Simulation summary

We ran r²SCAN on a neutral Sr vacancy defect in NaSrAs [F-43m, no. 216] (24-atom supercell, elemental reference states) and found that its ΔE_f is 4.65 eV.
We ran MACE-MPA-0 (machine-learned potential) on ordered InP0.125As0.875 [R3m, no. 160] and found that its elastic constant C44 is 18.45 GPa, its isotropic Poisson ratio (VRH) is 0.327 and its Vickers hardness (empirical model) is 3.228 GPa.
We ran GGA-PBEsol on Se replacing P in Ca2Ni4PAs3 [P-4m2, no. 115] (1/4 substitution) and found that its mean density of states in a window of roughly ±0.4 eV centred on E_F is 0.563 states/eV per atom.
We ran HSE on F replacing C (site 1 of 2) in Nb4WC2N3 [P3m1, no. 156] (1/8 substitution) and found that its mean density of states in a window of roughly ±0.4 eV centred on E_F is 0.201 states/eV per atom.
We ran GGA-PBEsol on the (0001) face of FeCo4 [R-3m, no. 166] (12.0 Å thick) and found that its mean density of states in a window of roughly ±0.2 eV centred on E_F is 1.041 states/eV per atom, its spin polarisation near the Fermi level is -74.27 % and its largest single-site spin moment (m_max) is 2.638 μB.
We ran GGA-PBEsol on K2AuAgO4 [Amm2, no. 38] and found that its heat of formation is -0.79 eV/atom.
When Bi3SbTe2 [C2/c] is calculated with SevenNet-0 (machine-learned potential) (remark: doubtful: it relaxed to a cell whose proportions differ from the given one's by over 8%), the K_0 is 43 GPa.
We ran LDA on P replacing Se in skippenite (Bi2Se2Te) (1/14 substitution) (remark: doubtful) and found that its net spin magnetic moment per cell is 0.000 μB and its largest single-site spin moment (m_max) is 0.000 μB.
We ran HSE on La2Pd3NiGa2 [P3m1] and found that its mean density of states in a window of roughly ±0.4 eV centred on E_F is 0.475 states/eV per atom.
When the (100) face of La3Pd2Si2N3 [I4/mmm, no. 139] (3.9 Å thick) is calculated with r²SCAN+SOC, the mean density of states in a window of roughly ±0.2 eV centred on E_F is 0.388 states/eV per atom.
We ran rVV10 on Ti2SnPtSe8 [C2/m, no. 12] and found that its mean density of states in a window of roughly ±0.4 eV centred on E_F is 0.328 states/eV per atom.
We ran GGA-PBEsol on a neutral In vacancy (site 1 of 2) in NaScIn2Cl6 [R3] (30-atom cell, from the pure elements) and found that its ΔE_f is 1.32 eV.
When P replacing Se in parkerite-type Rh3Bi2Se2 (1/8 substitution) is calculated with r²SCAN, the energy of substitution is 0.24 eV.
When a free-standing 2D crystal of Zr2SSeTe2 [Pm, no. 6] (4 ML) is calculated with r²SCAN+rVV10+SOC, the mean density of states in a window of roughly ±0.2 eV centred on E_F is 0.141 states/eV per atom.
We ran r²SCAN on TaNb2CrN2 [P4/nmm, no. 129] and found that its mean density of states in a window of roughly ±0.4 eV centred on E_F is 0.485 states/eV per atom.
We ran HSE on Zn replacing Ni in Pd4NiCuSn2 [Pmmm, no. 47] (1/4 substitution) and found that its energy of substitution is 0.11 eV.
When P substituting for Se (site 2 of 4) in TaPt3Se8 [P-3m1] (1 in 24) is calculated with HSE06+D3(BJ) (remark: doubtful: it includes the strain energy of another functional's geometry), the energy of substitution is 0.58 eV.
When the (100) face of YNiAl2 [Cmmm, no. 65] (4.2 Å thick) is calculated with GGA-PBEsol, the work function is 3.86 eV.
We ran GGA-PBEsol on S replacing N (site 7 of 8) in YScN2 [Pmm2, no. 25] (1/16 substitution) and found that its calculated ε(lowest unoccupied) − ε(highest occupied) is 0.000 eV.
We ran r²SCAN on the (001) face of Sc2Pd3Au4 [C2/m, no. 12] (8.0 Å thick) and found that its work function is 4.72 eV.
We ran GGA-PBEsol on the (10-11) face of ZrCo6Si6 [P6/mmm, no. 191] (7.3 Å thick) and found that its surface energy γ is 2.32 J m⁻².
When Au replacing Al (site 4 of 4) in Mo3Al8 [C2/m, no. 12] (1/24 substitution) is calculated with HSE, the mean density of states in a window of roughly ±0.4 eV centred on E_F is 0.184 states/eV per atom.
When Au replacing Ag (next to 10 Ag) in ScAg5 [P4/mmm, no. 123] (1/20 substitution) is calculated with r²SCAN, the energy of substitution is -0.22 eV.
When Ga replacing Al (12-fold site) in CoAl4 [I4/mmm, no. 139] (1/36 substitution) is calculated with HISS, the mean density of states in a window of roughly ±0.4 eV centred on E_F is 0.301 states/eV per atom.
We ran LDA on a neutral H interstitial defect in Sc3Zn2Ga [P4/mmm, no. 123] (24-site supercell) and found that its mean density of states in a window of roughly ±0.4 eV centred on E_F is 0.695 states/eV per atom.
When the (100) face of Cu2In2Sb [C2/m, no. 12] (17.2 Å thick) is calculated with optB86b-vdW, the mean density of states in a window of roughly ±0.2 eV centred on E_F is 0.386 states/eV per atom.
When Ti4AlSiC2 [P-6m2, no. 187] is calculated with PET-OMat-S (machine-learned potential), the K_0 is 148 GPa.
When the (10-10) surface of Sc2Zn2O5 [P-3m1] (8.3 Å film) is calculated with HISS, the calculated minimum direct band gap is 4.446 eV.
We ran GGA-PBEsol on the (101) surface of CsRh2As2 [I4/mmm] (3.8 Å film) and found that its surface energy γ is 0.98 J m⁻².
We ran GGA-PBEsol on Rb2NaLaF6 [I4/m, no. 87] and found that its average volume per atom is 18.6 Å3/atom.
When Cu2SiS3 [Cmc21, no. 36] is calculated with DD-r²SCANH, the calculated max. energy gap near E_F is 2.650 eV and the calculated ε(lowest unoccupied) − ε(highest occupied) is 2.650 eV. As measured, Cu2SiS3 (Cc) has a band gap of 2.56 eV (powder).
We ran PET-MAD-S 1.6 (machine-learned potential) on PbCl2F [I4/mmm, no. 139] and found that its maximum zone-centre vibrational frequency of the computational cell is 395.7 1/cm.